Simulation summary

When a neutral Li interstitial in Ga2S2Se (space group Cc) (30-atom cell, from the pure elements) is calculated with PET-OMat-S (machine-learned potential), the formation enthalpy is -1.55 eV.
When the (100) surface plane of WMnAs (space group P4/nmm) (t$_{film}$ = 9.4 Å) is calculated with LDA (remark: doubtful: it includes the strain energy of another functional's geometry), the surface energy is 2.28 J/m^2.
We ran PBEsol on the (110) surface plane of CsCl-type potassium chloride (t$_{film}$ = 10.9 Å) and found that its ionization potential is 5.58 eV. When KCl (Fm-3m) is measured, the ionisation energy is 8.72 eV (photoelectric threshold).
We ran GFN1-xTB (tight binding) on Si (space group C2/m) and found that its V/N is 22.9 A^3/atom. In the lab, Si (Fd-3m) shows a volume of 20.02 Å³/atom (298 K, diffraction).
When the (0001) surface of Fe3Co2 (space group R-3m) (8.2 Å film) is calculated with CHGNet 0.3.0 (machine-learned potential), the surface energy is 1.58 J/m^2.
When the (10$\bar{1}$0) surface plane of alpha-cobalt (space group P6$_3$/mmc) (t$_{film}$ = 6.4 Å) is calculated with RPBE, the calculated band gap is 0.00 eV. Measurements on bulk Co (P63/mmc) find a band gap of 0 eV (a metal, no gap).
When the (001) surface plane of PdAu$_2$ (space group Cmcm) (t$_{film}$ = 6.2 Å) is calculated with LDA (remark: doubtful), the average DOS within approximately ±0.2 eV of the Fermi level is 0.435 states/eV per atom.
When the (110) surface plane of Al$_2$PAs (space group Pmn2$_1$) (t$_{film}$ = 6.8 Å) is calculated with PBEsol, the surface energy is 0.77 J/m^2.
When the (100) surface of Ga3PAs2 (space group Imm2) (7.9 Å film) is calculated with r2SCAN, the E$_{vac}$ − E$_{CBM}$ is 3.97 eV.
When the (11$\bar{2}$0) surface plane of geikielite (magnesium titanate) (t$_{film}$ = 10.1 Å) is calculated with rigid-ion Morse (force field), the surface energy is 1.77 J/m^2.
We ran rVV10 on SnGeI$_4$ (space group P2/m) and found that its calculated band gap is 1.59 eV.
We ran PBE+D3(BJ) on a Ge-for-In substitution in LiInBr$_2$I$_2$ (space group P2/m) (1-in-4 replacement) (remark: doubtful: the moment doesn't fit the electron count, so bands are partly filled on this k-mesh) and found that its total spin magnetic moment of the cell is 0.553 μB and its largest atomic spin magnetic moment is 0.101 μB.
We ran PBE on FeCu (space group P4/mmm) and found that its magnetization M is 1.38 μB/atom. When FeCu (alloy, Fm-3m) is measured, the saturation moment per atom is 1.162 μB (0 K, saturation magnetization).
When an In-for-Mo substitution (next to 6 Te) in MoSeTe (space group P$\bar{6}$m2) (1-in-8 replacement) is calculated with rev-vdW-DF2, the calculated ε(lowest unoccupied) − ε(highest occupied) is 0.000 eV.
When a S-for-P substitution in Ga$_2$Al$_2$N$_3$P (space group P3m1) (1-in-4 replacement) is calculated with LDA (remark: doubtful: it includes the strain energy of another functional's geometry), the substitution energy E$_{sub}$ is -0.91 eV.
We ran PBEsol+SOC on the (001) surface of rock-salt BaSe (space group Fm-3m) (13.1 Å film) and found that its E$_{vac}$ − E$_{CBM}$ is 2.49 eV. Experiment gives BaSe (cubic, Fm-3m) an electron affinity of 0.95 eV (298 K).